Computed values

compound, symmetry, case, theory, result, measured
Ni2V2O7 (nickel pyrovanadate), "P21/c, monoclinic", (010) face, r2SCAN+U, specific surface energy 0.72 J m⁻², -
Rb2SbB3O8, "P21/c, monoclinic", -, r2SCANh, volume per atom 13.3 Å³ per atom, "volume = 13.16 Å³/atom (293 K, diffraction)"
Y2TiAl3, R-3m, -, DFT (r2SCAN), volume per atom 21.0 Å³ per atom, -
Sr3Zn2P4, "C2/m, monoclinic", -, r2SCAN+rVV10, "phonon mean free path at 50% cumulative lattice thermal conductivity at 300 K (BTE, r2SCAN) 33.2 nm; relative weight of four-phonon processes in the scattering of heat-conducting phonons at 300 K (r2SCAN Boltzmann transport) 5.2 %", -
Sc3Sb2Se, "C2/m, monoclinic", -, DFT (r2SCAN), spectral width of the hyperbolic region 0.00 eV; CIELAB chroma C*ab 2; L* value 68; red–green coordinate a* 1; b* (yellowness/blueness) -2; lowest plasma energy Ep over electric-field directions 3.67 eV, -
Tc3Fe13, Amm2, (101) surface, DFT (r2SCAN), specific surface energy 2.74 J m⁻², -
Sc4Co4Ge7, I4/mmm, -, "r2SCAN, from the optical spectrum", Drude plasma energy ħω_p 1.63 eV, -
HfRh3B, "Pm-3m, cubic", (111) face, DFT (r2SCAN), WF 5.04 eV, -
trigonal magnesium arsenide, -, (10-11) face, DFT (r2SCAN), valence band maximum below the vacuum level 3.96 eV, -
Sr3(BO3)P, "P63/mmc, hexagonal", -, r2SCAN+rVV10, "r2SCAN phonon thermal conductivity in the a direction at 300 K from Boltzmann transport theory 3.48 W/m·K; r2SCAN lattice thermal conductivity κL in the b direction at 300 K from the phonon Boltzmann equation 3.48 W/m·K; r2SCAN BTE lattice thermal conductivity along c at 300 K 3.18 W/m·K; phonon mean free path at 50% cumulative lattice thermal conductivity at 300 K (BTE, r2SCAN) 41.5 nm; Tr(κL)/3 of the isotopically pure material at 300 K (BTE, r2SCAN functional) 3.42 W/m·K; relative weight of four-phonon processes in the scattering of heat-conducting phonons at 300 K (r2SCAN Boltzmann transport) 6.2 %", -
ZnGa5O8, F-43m, -, DFT (r2SCAN), volume per atom 10.6 Å³ per atom, -
NOF (nitrosyl fluoride), "P21/m, monoclinic", -, optB86b-vdW, volume per atom 14.1 Å³ per atom, -